{"formula": "monoclinic InGaAl₂N₄", "sg": "Cm", "xc": "DFT (PBEsol)", "calculated lowest direct bandgap [eV]": 1.845}
{"formula": "monoclinic Si₈CGe₇", "sg": "C2", "case": "+1.5% biaxial strain in the (001) plane", "xc": "AM05", "calculated lowest direct bandgap [eV]": 0.382}
{"formula": "trigonal Al₃P₂As", "sg": "P3m1", "xc": "HSE06@PBE", "calculated lowest direct bandgap [eV]": 3.227}
{"formula": "orthorhombic GePb₂O₆", "sg": "C222", "xc": "HSEsol", "calculated lowest direct bandgap [eV]": 2.017}
{"formula": "Ga2Al2GeO8", "sg": "C2/m", "case": "+0.5% uniaxial strain along [010]", "xc": "HSE06@PBE", "calculated lowest direct bandgap [eV]": 4.895}
{"formula": "orthorhombic AlB₂N₃", "sg": "Amm2", "case": "at 1 GPa", "xc": "HSE06@PBE", "calculated lowest direct bandgap [eV]": 3.911}
{"formula": "Na3AgH4O4", "sg": "Cm", "case": "-2.25% uniaxial strain along [010]", "xc": "DFT (PBE)", "calculated lowest direct bandgap [eV]": 1.300}
{"formula": "hexagonal RbLiTe₂", "sg": "P6₃/mmc", "case": "at 1.5 GPa", "xc": "HSE06 hybrid DFT", "calculated lowest direct bandgap [eV]": 0.447}
{"formula": "cubic Ca₂Nb₂O₇", "sg": "Fd3̄m", "case": "+1% biaxial strain in the (110) plane, other dimensions held", "xc": "WC", "calculated lowest direct bandgap [eV]": 1.592}
{"formula": "rhombohedral InGaO₃", "sg": "R32", "case": "-2.25% biaxial strain in the (10-10) plane, other dimensions held", "xc": "DFT (PBE)", "calculated lowest direct bandgap [eV]": 1.870, "measured": "unstrained InGaO3 (β-Ga2O3 type, C2/m): band gap = 3.3 eV (approximate)"}
{"formula": "CdZn3S4", "sg": "Pm", "xc": "PBE0", "calculated lowest direct bandgap [eV]": 3.449, "measured": "Cd0.25Zn0.75S (alloy, P63mc): band gap = 3.2 eV (film, optical absorption)"}
{"formula": "monoclinic In₂Ga₃P₅", "sg": "C2", "xc": "HSE06 hybrid DFT", "calculated lowest direct bandgap [eV]": 1.895, "measured": "Ga0.6In0.4P (alloy, F-43m): optical gap = 1.85 eV (approximate, 3.5-4 nm film made by ion implantation on GaP(111), optical absorption)"}
{"formula": "α-CsCl", "sg": "Pm3̄m", "case": "+1.5% biaxial strain in the (001) plane", "xc": "PBE0", "calculated lowest direct bandgap [eV]": 6.919, "measured": "unstrained CsCl (Pm-3m): band gap = 8.2 eV"}
{"formula": "alpha-Si₃N₄", "case": "+2% biaxial strain in the (0001) plane, other dimensions held", "xc": "DFT (PBE)", "calculated lowest direct bandgap [eV]": 4.330, "measured": "unstrained Si3N4 (P31c): optical gap = 5.6 eV (powder, diffuse reflectance edge)"}
{"formula": "WMoO6", "sg": "Cmcm", "case": "-3% biaxial strain in the (001) plane", "xc": "DFT-LDA", "calculated lowest direct bandgap [eV]": 0.305}
{"formula": "AlAs", "sg": "F-43m", "case": "on the lattice of AlP", "xc": "LDA (VWN)", "calculated lowest direct bandgap [eV]": 2.801, "measured": "unstrained AlAs (zincblende, F-43m): smallest direct gap = 3.03 eV (300 K, excitonic gap, photoluminescence)"}